We ran PET-MAD-S 1.6 (machine-learned potential) on LiN3 (lithium azide) in #166 and found that its ΔHf is -0.2 eV atom⁻¹. As measured, LiN3 (C2/m) has a formation enthalpy of 10.8 kJ/mol (298 K).
When VPtSi in P63/mmc is calculated with r2SCAN, the density of states within about 0.2 eV of the Fermi energy is 0.491 states/eV per atom, the DOS spin polarization near EF is 34.87 % and the maximum spin magnetic moment on a single atom is 2.197 μB.
We ran r2SCAN on Rb2Cu2HfS4 in C222 (+3% uniaxial strain along [001]) and found that its strain-induced change in total energy is 4.468 meV/atom and its axial stress under uniaxial loading (tensile positive) is 1.941 GPa.
When PbVAsO6 in #149 is calculated with PBEsol, the C13 is 61.04 GPa, the C33 is 116.8 GPa, the C44 is 42.81 GPa, the VRH Poisson's ratio is 0.320, the longitudinal sound velocity vl (polycrystalline) is 5.239 km/s and the polycrystalline transverse sound velocity is 2.694 km/s.
We ran N12 on Ga3AlP3Sb in R3m (on the lattice of Ga3AlP3As) (remark: doubtful: the gap is so narrow that the bands may be crossed or inverted) and found that its calculated energy gap is 0.1 eV.
When La2Se3 in C2/m is calculated with PBEsol, the lowest ω_opt(Γ) (< 0 if imaginary) is 51.28 cm⁻¹.
When BiPTe2IBr in #6 is calculated with PET-OMat-S+D3(BJ) (machine-learned potential), the maximum zone-centre phonon frequency ω_max of the modelled cell is 280.1 cm⁻¹ and the enthalpy of mixing ΔH_mix from the Pm end members BiPTe2I2 and BiPTe2Br2 is 2.182 meV/atom.
We ran r2SCAN on Ta2ZnAl in #38 and found that its lattice parameter a is 4.102 Å, its lattice parameter b is 2.987 Å, its lattice parameter c is 10.58 Å, its D_calc is 11.64 g/cm³, its ⟨dNN⟩ is 2.622 Å and its average distance between Zn and its 11 nearest neighbours is 2.788 Å.
We ran PBEsol+D3 on delafossite copper gallium oxide (under 2.5 GPa pressure) and found that its average volume per atom is 11 Å³ per atom. In experiments on CuGaO2 (R-3m) at ambient pressure, the volume is 11.32 Å³/atom (diffraction).
When ordered AgAlS1.5Se0.5 in #5 is calculated with PBEsol, the lowest ω_opt(Γ) (< 0 if imaginary) is 26.59 cm⁻¹, the ε∞ (isotropic average) is 6.443 and the mean long-wavelength refractive index is 2.538.
We ran r2SCAN on ordered Cd0.25Zn0.75Te0.25S0.75 in #38 and found that its D_calc is 4.777 g/cm³, its ⟨dNN⟩ is 2.430 Å, its lattice parameter a is 3.999 Å, its lattice parameter b is 8.134 Å, its lattice parameter c is 11.38 Å and its average distance between S and its 4 nearest neighbours is 2.426 Å.
We ran r2SCAN on quartz (silica) in #154 ((0001) in-plane biaxial strain of -1%) and found that its strain component in the direction normal to (0001) is 0.251 %.
We ran SevenNet-l3i5 (machine-learned potential) on ordered Ba0.5Sr0.5PdGe3 in #38 and found that its polycrystalline transverse sound velocity is 1.607 km/s and its θD from elastic constants is 192.9 K.
We ran BEEF-vdW on Ta2W3Ru4 in #164 (lattice fixed to that of Ta2W3Mo4) (remark: doubtful) and found that its density of states within about 0.2 eV of the Fermi energy is 1.266 states/eV per atom.
We ran MACE-MPA-0 (machine-learned potential) on Ti3W3Ge2Si in P-62m and found that its C44 is 103.4 GPa, its maximum zone-centre phonon frequency ω_max of the modelled cell is 489.8 cm⁻¹, its VRH Poisson's ratio is 0.307, its longitudinal sound velocity vl (polycrystalline) is 5.604 km/s, its polycrystalline transverse sound velocity is 2.960 km/s and its θD from elastic constants is 394.8 K.
When LaYAuPd in #216 (lattice fixed to that of LaYIrPd) is calculated with r2SCAN, the density of states within about 0.2 eV of the Fermi energy is 0.722 states/eV per atom, the average electron speed at the Fermi level is 4.880 10⁵ m/s, the free-carrier plasma energy averaged over all directions is 5.368 eV and the direction-averaged resistivity scaling figure of merit (ρ0λ) is 10.07 10⁻¹⁶ Ω m².
When TiMo5RuAg in #25 is calculated with PBEsol, the bulk modulus B0 is 243 GPa.
When ordered Ta0.5Nb0.5VO5 in #38 is calculated with HSE06, the calculated Eg (direct) is 3.180 eV.
We ran rSCAN on alpha-boron in #166 (under 5 GPa pressure) and found that its calculated Eg (direct) is 1.949 eV. When B (amorphous) is measured, the smallest direct gap is 2.08 eV (298 K, onset of direct absorption, tentative assignment, 0.37 um film, optical absorption).
When PbS2 (lead(IV) sulfide) in #205 is calculated with PBEsol (remark: without LO-TO splitting), the highest-frequency Γ mode without LO–TO splitting is 483 cm⁻¹.
We ran LDA on CaPb2WO6 in #12 (remark: doubtful: it includes the strain energy of another functional's geometry) and found that its enthalpy of mixing ΔH_mix from the C2/m end members Ca3WO6 and Pb3WO6 is -47.23 meV/atom.
When ErSF in P4/nmm is calculated with SOGGA (remark: not the ground state), the magnetization M is 1.0 μ_B/atom.
We ran SOGGA on ZnInGaSe3Te in #1 and found that its orientationally averaged effective hole mass (harmonic average) is 0.253 m_e.
We ran LDA on Cu4Co4Pt2MnNi in #139 and found that its density of states within about 0.4 eV of the Fermi energy is 1.045 states/eV per atom, its DOS spin polarization near EF is -56.53 % and its maximum spin magnetic moment on a single atom is 3.410 μB.